First-principles data

GeZrSnO6 (Cm); r²SCAN; ε∞ (isotropic average): 4.087; zero-frequency electronic refractive index (directional average): 2.022
Cs2Cu2SSe (Amm2); LDA+U; computed minimum direct band gap: 1.984 eV
Nb3Sb (Pm-3n); SCAN; volume: 18.5 A^3/atom [measured: volume = 18.19 Å³/atom (diffraction)]
InHgBi2P2 (Pm, no. 6); r²SCAN; calculated density: 8.542 g/cc; average nearest-neighbor distance: 2.795 Å; cell parameter a: 5.580 Å; b-axis lattice constant: 3.990 Å; unit cell dimension c: 6.944 Å; conventional unit-cell parameter β: 90.46 deg
CoGeN2 (P63/mmc); MACE-MPA-0 (machine-learned potential) (remark: doubtful: it relaxed to a cell whose proportions differ from the given one's by over 8%); bulk modulus B0: 92 GPa
trigonal silver(I) dicyanamide (P3_121, no. 152); r²SCAN; volume: 14.3 A^3/atom [measured: AgC2N3 (Pnma): volume = 14.53 Å³/atom (diffraction)]
Al2NP (Pmn21), at 3 GPa; r²SCAN (remark: without LO-TO splitting); highest Γ-point phonon frequency: 656 cm-1
TiSn3Se8 (P2/m); rev-vdW-DF2; electronic DOS in a window of about ±0.4 eV centered on the Fermi energy: 0.336 states/eV per atom